According to r2SCAN, Fe2Gd (F-43m) has a net moment of 1.29 μB/atom. Measurements on Fe2Gd (C15 Laves phase, Fd-3m) find a saturation moment per atom of 1.18 μB. According to PBEsol+SOC, Co5Mo (Cmmm) has a net moment of 0.67 μB/atom. According to r2SCAN, quaternary Heusler CoMnNiSn (F-43m) has a net moment of 1.49 μB/atom. Experiment gives it a saturation moment per atom of 1.2 μB (5 K, magnetisation isotherm to 50 kOe). At the r2SCAN level, hexagonal Fe3Sn (+2.4% biaxial strain in the (0001) plane) shows a net moment of 2.03 μB/atom. Measurements on unstrained Fe3Sn (P63/mmc) find a saturation moment per atom of 1.7 μB (single crystal, 2 K, SQUID magnetometry). At the PBEsol level, CrF6Sb (R-3) (+1.5% shear strain between [1-100] and [0001]) shows a net moment of 0.38 μB/atom. According to PBEsol, MnIrGa (I4mm) (remark: not the ground state) has a net moment of 0.43 μB/atom. According to LDA, F6NaRu (R-3) (-1% biaxial strain in the (0001) plane) has a net moment of 0.38 μB/atom. At the PBEsol+SOC level, cubic CsF3V shows a net moment of 0.00 μB/atom. According to optB88-vdW+U, IrO5W (I4mm) (remark: doubtful: a missing or small moment may come from starting with too little spin, or none) has a net moment of 0.00 μB/atom. According to MN12-SX, Al2FeMn (P4/mmm) (+2% biaxial strain in the (100) plane) has a net moment of 0.69 μB/atom. In the lab, unstrained Al2FeMn (alloy, Pm-3m) shows a saturation moment per atom of 0.4725 μB (5 K, vibrating sample magnetometry). According to PBEsol, Mo3PdSe8 (R-3) has a net moment of 0.30 μB/atom. At the HSE06 level, CrCu2O4Sc (C2/m) shows a net moment of 0.00 μB/atom. At the r2SCAN level, MnS6SnTa (P3m1) shows a net moment of 0.34 μB/atom. At the r2SCAN level, CrPt3 (Pm-3m) (on the lattice of CrAu3) shows a net moment of 0.80 μB/atom. Measurements on CrPt3 (Pm-3m) find a net moment of 0.63 μB/atom (from the magnetisation, on an annealed alloy). At the AM05 level, molybdenum diselenide (Pa-3) shows a net moment of 0.59 μB/atom. At the r²SCAN+SOC level, CeCl6CsNa2 (R3) shows a net moment of 0.10 μB/atom. At the WC level, CoNiCu (P3m1) shows a net moment of 0.72 μB/atom. At the HSE06+D3(BJ) level, AgCuO10Se4 (P-1) shows a net moment of 0.00 μB/atom. At the PBEsol+SOC level, barium monoferrite (BaFe2S4) (I4/m) shows a net moment of 0.00 μB/atom. According to LDA+U+SOC, CsLiMnTe2 (I-4m2) (+0.8% biaxial strain in the (001) plane) (remark: not the ground state) has a net moment of 1.00 μB/atom. At the HSE06 level, MnAu4 (I4/m) shows a net moment of 0.90 μB/atom. Measurements on it find a saturation moment per atom of 0.83 μB (macroscopic magnetization). According to r2SCAN, Fe2Pd2ScZr3 (I4mm) has a net moment of 0.22 μB/atom. According to PBEsol, paramontroseite vanadium dioxide (Pnma) (-1.2% biaxial strain in the (010) plane) has a net moment of 0.33 μB/atom. According to EV93, Ca4FeN2NiPt2 (I4/mmm) (-0.8% biaxial strain in the (001) plane) has a net moment of 0.19 μB/atom. At the HSE06 level, B2CoMn3 (Fmm2) shows a net moment of 1.99 μB/atom. At the LDA (VWN) level, Ru2Co3 (C2/m) shows a net moment of 0.82 μB/atom. According to r2SCAN, CoFe2Ir6 (P-31m) (+1.5% biaxial strain in the (0001) plane) has a net moment of 0.90 μB/atom. According to r2SCAN, Al4Co5Ge (P4/mmm) (-0.5% uniaxial strain along [001]) has a net moment of 0.16 μB/atom. According to r2SCAN, FrMnBr3 (P63/mmc) (remark: not the ground state) has a net moment of 1.00 μB/atom. At the LDA level, Sc2FeRu (P4/mmm) shows a net moment of 0.21 μB/atom. At the rMS-RPBEl level, Fe2O7Sb2 (C2/m) (remark: not the ground state) shows a net moment of 0.75 μB/atom. At the PBEsol level, TiNbF6 (Fm-3m) shows a net moment of 0.38 μB/atom.